Calculated properties

DFT (PBEsol) gives L12 MgAg3 (-1.6% isotropic strain within the (001) plane) a crystallographic density Dx of 8.577 g/cm3, an average nearest-neighbor distance ⟨dNN⟩ of 2.838 angstrom, a min. Ag–1NN distance of 2.838 angstrom, a longest Ag–X distance (X = first-shell neighbor) of 2.898 angstrom and a strain component in the direction normal to (001) of 2.535 %.

DFT (PBEsol) gives CoAgAl2 in Fm-3m, cubic a crystallographic density Dx of 6.784 g/cm3, an average nearest-neighbor distance ⟨dNN⟩ of 2.599 angstrom, an a-axis length of 6.001 angstrom and a mean Ag-site bond distance (CN = 8) of 2.599 angstrom.

DFT (PBEsol) gives Na2LiY3S6 in C2/m, monoclinic a crystallographic density Dx of 3.321 g/cm3, an average nearest-neighbor distance ⟨dNN⟩ of 2.736 angstrom, an a-axis length of 6.784 angstrom, a lattice parameter b of 11.75 angstrom, a unit-cell edge length c of 6.810 angstrom and a lattice parameter β (conventional cell) of 109.4 °.

DFT (r2SCAN) gives MgGeO3 in R-3c a crystallographic density Dx of 4.445 g/cm3, an average nearest-neighbor distance ⟨dNN⟩ of 1.787 angstrom, an a-axis length of 5.117 angstrom, a unit-cell edge length c of 14.32 angstrom and a mean Ge-site bond distance (CN = 3) of 1.715 angstrom. In the lab, MgGeO3 (ilmenite, R-3) shows a density of 4.97 g/cm³.

DFT (PBEsol) predicts that TiNbC2 in P4/mmm, tetragonal has a crystallographic density Dx of 6.524 g/cm3, an average nearest-neighbor distance ⟨dNN⟩ of 2.184 angstrom, an average distance between Ti and its 6 nearest neighbours of 2.189 angstrom and an average distance between Nb and its 6 nearest neighbours of 2.189 angstrom.

DFT (PBEsol) gives Ti2PtAl in P4/mmm a crystallographic density Dx of 8.483 g/cm3, an average nearest-neighbor distance ⟨dNN⟩ of 2.725 angstrom, an a-axis length of 3.355 angstrom, a unit-cell edge length c of 5.528 angstrom and a mean Pt-site bond distance (CN = 8) of 2.731 angstrom.

DFT (PBEsol) predicts that alpha′-Ag3In in Pm-3m (-1.5% biaxial strain in the (001) plane) (remark: doubtful: the k-mesh, or the interpolation on it, may be too coarse) has a crystallographic density Dx of 10.27 g/cm3, a longest In–X distance (X = first-shell neighbor) of 2.949 angstrom and a strain component in the direction normal to (001) of 2.929 %.

DFT (PBEsol) gives InScN2 in P3m1, trigonal a crystallographic density Dx of 5.304 g/cm3, an average nearest-neighbor distance ⟨dNN⟩ of 2.107 angstrom, an a-axis length of 3.529 angstrom, a unit-cell edge length c of 5.450 angstrom and a mean Sc-site bond distance (CN = 4) of 2.099 angstrom.

DFT (PBEsol) predicts that calcium iodide (CaI2) in Pnnm, orthorhombic has a crystallographic density Dx of 4.078 g/cm3, an average nearest-neighbor distance ⟨dNN⟩ of 3.092 angstrom, an a-axis length of 7.015 angstrom, a lattice parameter b of 7.490 angstrom, a unit-cell edge length c of 4.555 angstrom and a mean I-site bond distance (CN = 3) of 3.104 angstrom. Experiment gives CaI2 (P-3m1) a density of 3.96 g/cm³ (288 to 298 K).

DFT (PBEsol) gives MgAl2O4 spinel in Fd-3m (-3% uniaxial strain along [001]) a crystallographic density Dx of 3.577 g/cm3, an average nearest-neighbor distance ⟨dNN⟩ of 1.905 angstrom, a min. O–1NN distance of 1.899 angstrom, a longest O–X distance (X = first-shell neighbor) of 1.940 angstrom and a mean transverse normal strain of 1.135 %. In experiments on unstrained MgAl2O4 (spinel, Fd-3m), the density is 3.6 g/cm³ (298 K).

DFT (PBEsol) predicts that TiMo in Pm-3m, cubic has a crystallographic density Dx of 7.818 g/cm3, an average nearest-neighbor distance ⟨dNN⟩ of 2.707 angstrom, an a-axis length of 3.126 angstrom and a mean Ti-site bond distance (CN = 8) of 2.707 angstrom.

DFT (PBEsol) gives LiBSiO4 in I-4, tetragonal a crystallographic density Dx of 2.747 g/cm3, an average nearest-neighbor distance ⟨dNN⟩ of 1.575 angstrom, an a-axis length of 4.407 angstrom, a unit-cell edge length c of 6.837 angstrom and a mean Si-site bond distance (CN = 4) of 1.640 angstrom. Experimentally, it has a = 4.379, c = 6.778 Å (single crystal, single-crystal diffraction).

DFT (PBEsol) gives alpha-lithium gallium oxide a crystallographic density Dx of 5.093 g/cm3, an average nearest-neighbor distance ⟨dNN⟩ of 2.038 angstrom, an a-axis length of 2.916 angstrom, a unit-cell edge length c of 14.43 angstrom and a mean Ga-site bond distance (CN = 6) of 2.004 angstrom. In experiments on LiGaO2 (R-3m), a = 2.911, c = 14.466 Å (powder). In experiments on LiGaO2 (orthorhombic, class 2mm, Pna21), the density is 4.19 g/cm³.

DFT (PBEsol) predicts that Nb2TaRu3 in P4/mmm has a crystallographic density Dx of 11.95 g/cm3, an average nearest-neighbor distance ⟨dNN⟩ of 2.698 angstrom, an a-axis length of 3.029 angstrom, a unit-cell edge length c of 10.15 angstrom and a mean Nb-site bond distance (CN = 8) of 2.762 angstrom.

DFT (PBEsol) gives Sc3RhAu2 in P-3m1, trigonal a crystallographic density Dx of 9.672 g/cm3, an average nearest-neighbor distance ⟨dNN⟩ of 2.799 angstrom, an a-axis length of 4.649 angstrom, a unit-cell edge length c of 5.795 angstrom, an average distance between Rh and its 8 nearest neighbours of 2.862 angstrom and an average distance between Au and its 8 nearest neighbours of 2.866 angstrom.

DFT (r2SCAN) predicts that WMoN2 in P-6m2, hexagonal has a crystallographic density Dx of 12.77 g/cm3, an average nearest-neighbor distance ⟨dNN⟩ of 2.166 angstrom, an a-axis length of 2.842 angstrom, a unit-cell edge length c of 11.45 angstrom and a mean W-site bond distance (CN = 6) of 2.174 angstrom.

DFT (PBEsol) gives RuAu in P-6m2, hexagonal a crystallographic density Dx of 16.31 g/cm3, an average nearest-neighbor distance ⟨dNN⟩ of 2.761 angstrom, an a-axis length of 2.761 angstrom, a unit-cell edge length c of 4.597 angstrom and a mean Au-site bond distance (CN = 12) of 2.779 angstrom.

DFT (PBEsol) gives Sc4Ag3Rh in Im-3m, cubic a crystallographic density Dx of 6.814 g/cm3, an average nearest-neighbor distance ⟨dNN⟩ of 2.884 angstrom, an a-axis length of 6.661 angstrom, an average distance between Rh and its 8 nearest neighbours of 2.884 angstrom and an average distance between Ag and its 8 nearest neighbours of 2.884 angstrom.

DFT (PBEsol) predicts that RbAg3Br4 in Pm-3m, cubic has a crystallographic density Dx of 5.703 g/cm3, an average nearest-neighbor distance ⟨dNN⟩ of 2.982 angstrom, an a-axis length of 5.964 angstrom, an average distance between Rb and its 6 nearest neighbours of 2.982 angstrom and an average distance between Ag and its 6 nearest neighbours of 2.982 angstrom.

DFT (PBEsol) predicts that magnesium orthosilicate (Mg2SiO4) in Fd-3m, cubic (uniaxial strain ε = +1.6% along [001]) has a crystallographic density Dx of 3.519 g/cm3, an average nearest-neighbor distance ⟨dNN⟩ of 1.785 angstrom, a min. Si–1NN distance of 1.676 angstrom, a longest Si–X distance (X = first-shell neighbor) of 1.676 angstrom and a mean transverse normal strain of -0.393 %. As measured, unstrained Mg2SiO4 (ringwoodite, Fd-3m) has a density of 3.563 g/cm³ (anhydrous).

DFT (PBEsol) predicts that Zn4SO3 in P-43m, cubic has a crystallographic density Dx of 5.277 g/cm3, an average nearest-neighbor distance ⟨dNN⟩ of 2.036 angstrom, an a-axis length of 4.755 angstrom, an average distance between S and its 4 nearest neighbours of 2.232 angstrom and an average distance between O and its 4 nearest neighbours of 2.008 angstrom.

DFT (PBEsol) gives cubic zinc(II) sulfide (-2% isotropic strain within the (001) plane) a crystallographic density Dx of 4.295 g/cm3, an average nearest-neighbor distance ⟨dNN⟩ of 2.305 angstrom, a min. Zn–1NN distance of 2.305 angstrom and a longest Zn–X distance (X = first-shell neighbor) of 2.305 angstrom. Experimentally, unstrained ZnS (β, cubic, F-43m) has a density of 4.102 g/cm³.

DFT (PBEsol) predicts that HfZrSiN3 in I4mm, tetragonal has a crystallographic density Dx of 8.886 g/cm3, an average nearest-neighbor distance ⟨dNN⟩ of 2.009 angstrom, an a-axis length of 3.100 angstrom, a unit-cell edge length c of 13.21 angstrom and a mean Si-site bond distance (CN = 6) of 2.062 angstrom.

DFT (PBEsol) gives D022 NbAl3 in I4/mmm a crystallographic density Dx of 4.611 g/cm3, an average nearest-neighbor distance ⟨dNN⟩ of 2.703 angstrom and an average distance between Nb and its 12 nearest neighbours of 2.815 angstrom. As measured, NbAl3 (DO22, I4/mmm) has a density of 4.5 g/cm³ (approximate).

DFT (PBEsol) predicts that PdAg2Sn in Fm-3m has a crystallographic density Dx of 10.57 g/cm3, an average nearest-neighbor distance ⟨dNN⟩ of 2.823 angstrom, an a-axis length of 6.519 angstrom and a mean Pd-site bond distance (CN = 8) of 2.823 angstrom.

DFT (PBEsol) predicts that MoHfC2 in P-3m1 has a crystallographic density Dx of 10.66 g/cm3, an average nearest-neighbor distance ⟨dNN⟩ of 2.245 angstrom, an a-axis length of 3.125 angstrom, a unit-cell edge length c of 5.498 angstrom and a mean Hf-site bond distance (CN = 6) of 2.316 angstrom.

DFT (PBEsol) predicts that MgS2 in Pa-3, cubic has a crystallographic density Dx of 2.635 g/cm3, an average nearest-neighbor distance ⟨dNN⟩ of 2.250 angstrom, an a-axis length of 6.063 angstrom and a mean S-site bond distance (CN = 4) of 2.453 angstrom.

DFT (PBEsol) predicts that Ni3Pb2Se2 shandite has a crystallographic density Dx of 9.739 g/cm3, an average nearest-neighbor distance ⟨dNN⟩ of 2.438 angstrom, an a-axis length of 5.574 angstrom, a unit-cell edge length c of 14.23 angstrom and a mean Se-site bond distance (CN = 3) of 2.283 angstrom. Experimentally, it has a = 5.617, c = 14.286 Å.

DFT (PBEsol) predicts that ScGaN2 in R3m, rhombohedral has a crystallographic density Dx of 4.618 g/cm3, an average nearest-neighbor distance ⟨dNN⟩ of 1.988 angstrom, an a-axis length of 3.305 angstrom, a unit-cell edge length c of 16.27 angstrom and a mean Ga-site bond distance (CN = 4) of 1.993 angstrom.

DFT (r2SCAN) predicts that wurtzite boron phosphide has a crystallographic density Dx of 2.981 g/cm3, an average nearest-neighbor distance ⟨dNN⟩ of 1.957 angstrom, an a-axis length of 3.188 angstrom, a unit-cell edge length c of 5.290 angstrom and a smallest separation between any boron atom and another atom of 1.957 angstrom. In experiments on BP (cubic, F-43m), the density is 2.97 g/cm³ (theoretical density).

DFT (PBEsol) predicts that GaAl2N3 in I-4m2 has a crystallographic density Dx of 4.258 g/cm3, an average nearest-neighbor distance ⟨dNN⟩ of 1.903 angstrom, an a-axis length of 3.127 angstrom, a unit-cell edge length c of 13.21 angstrom and a mean N-site bond distance (CN = 4) of 1.913 angstrom.

DFT (PBEsol) predicts that β-cristobalite silicon dioxide in I-42d, tetragonal has a crystallographic density Dx of 2.198 g/cm3, an average nearest-neighbor distance ⟨dNN⟩ of 1.631 angstrom, a unit-cell edge length c of 7.360 angstrom and a smallest separation between any silicon atom and another atom of 1.631 angstrom. In the lab, it shows a = 5.07, c = 7.17 Å (β-cristobalite). In the lab, SiO2 (hexagonal quartz-like) shows a density of 2.65 g/cm³.